Simulation summary

Crystal & Symmetry & Case & Theory & Remark & Result & experiment \\
\hline
ordered In$_{0.25}$Al$_{0.75}$As & No. 215 & ε_[001] = +0.75%, uniaxial & PBE & - & lowest zone-center optical phonon frequency (negative if imaginary) 68.59 cm^-1 & - \\
Ta2SiGe & Pmmm & - & PBE & - & a-axis length 3.578 Å; lattice constant b 3.844 Å; lattice constant c 4.780 Å; density 11.68 g/cm³; average nearest-neighbour interatomic distance 2.626 Å; distance from germanium to the closest atom in its first coordination shell 2.626 Å & - \\
LaYLu$_2$O$_6$ & No. 155 & - & PBEsol & - & enthalpy of formation -3.61 eV atom⁻¹ & - \\
YGaAl$_2$N$_4$ & No. 156 & ε_[0001] = -1%, uniaxial & PET-OMat-S+D3(BJ) (machine-learned potential) & - & atomic volume 12.4 Å^3/atom & - \\
GeSi$_{14}$C & No. 156 & - & PBEsol & - & enthalpy of formation 0.14 eV atom⁻¹ & - \\
SrTiO$_2$Se & No. 25 & - & GLLB-SC & - & calculated band-gap energy 2.32 eV & - \\
FeCo2Ni2 & I4/mmm & - & PBEsol & - & magnetic moment per atom 1.43 μB per atom & - \\
ordered Cd$_{0.8}$Hg$_{0.2}$Te & No. 44 & - & Stillinger-Weber (force field) & - & bulk modulus 43 GPa & - \\
HfGeTe4 & Cmc21 & +1.5% biaxial strain in the (010) plane & rev-vdW-DF2 & - & calculated band-gap energy 0.22 eV & unstrained HfGeTe4 (Cmc21): optical gap = 0.6 eV (assuming an indirect gap, at room temperature, from a Tauc plot of absorption) \\
InGa2Al3N6 & P3m1 & -1% uniaxial strain along [0001] & PBEsol & - & a-axis length 3.206 Å; lattice constant c 15.48 Å; density 5.050 g/cm³; average nearest-neighbour interatomic distance 1.919 Å; distance from aluminum to the closest atom in its first coordination shell 1.883 Å; maximum first-shell bond length around aluminum 1.933 Å & - \\
Pb2TiTaO6 & P4/mmm & -1% uniaxial strain along [100] & LDA & doubtful & largest single-site spin moment (m$_{max}$) 0.001 μ_B & - \\
GeSb2Te4 & - & sheet & PBEsol & doubtful & conduction band minimum below the vacuum level 4.71 eV & - \\
SbNbO$_4$ & No. 14 & - & r2SCAN & - & average Sb-site bond length (first coordination sphere) 2.443 Å & - \\
Mg$_2$ScSbO$_2$ & No. 139 & at a pressure of 4 GPa & PBE & - & electronic DOS in a window of about ±0.2 eV centered on the Fermi energy 0.025 states/eV per atom & - \\
Hg$_4$Te$_2$SeS & No. 8 & in the In$_4$Te$_2$SeS lattice & PBEsol & doubtful: the gap is so narrow that the bands may be inverted & electron effective mass 0.79 m_0 & - \\
ordered Ta$_{0.5}$Nb$_{0.5}$N & No. 8 & -1% (010) biaxial strain & PBE & - & electronic DOS in a window of about ±0.4 eV centered on the Fermi energy 0.531 states/eV per atom & - \\
KCl & - & at a pressure of 4 GPa & PW91 & without LO-TO splitting & top zone-centre optical mode 184 cm^-1 & KCl (Fm-3m) at ambient pressure: highest zone-centre phonon = 145.4 cm⁻¹ \\
MnHg$_3$ & No. 123 & - & PET-OMat-S (machine-learned potential) & - & enthalpy of formation 0.29 eV atom⁻¹ & - \\
MoSTe & No. 160 & biaxially strained by +3.6% in the (0001) plane, cell otherwise fixed & LDA+SOC & doubtful: the gap is so narrow that the bands may be crossed or inverted & calculated E$_g$^dir 1.047 eV & - \\
h-BN & No. 194 & +1% (0001) biaxial strain & LDA & - & atomic volume 8.9 Å^3/atom & unstrained BN (P63/mmc): volume = 9.04 Å³/atom (diffraction) \\
ThSbTe & No. 129 & +1% (001) biaxial strain & MACE-MPA-0 (machine-learned potential) & - & E$_{strained}$ − E$_{unstrained}$ 2.667 meV atom⁻¹; direction-averaged in-plane stress σ$_{ip}$ (positive for tension) 1.409 GPa & - \\
CaAl$_2$HfO$_6$ & No. 155 & at a pressure of 3 GPa & MACE-MPA-0 (machine-learned potential) & - & atomic volume 9.9 Å^3/atom & - \\
In$_2$GaPAs$_2$ & No. 156 & - & PBE & - & lowest zone-center optical phonon frequency (negative if imaginary) 41.72 cm^-1 & - \\
Zr$_4$CN$_3$ & No. 65 & - & PBE & - & electronic DOS in a window of about ±0.2 eV centered on the Fermi energy 0.270 states/eV per atom & - \\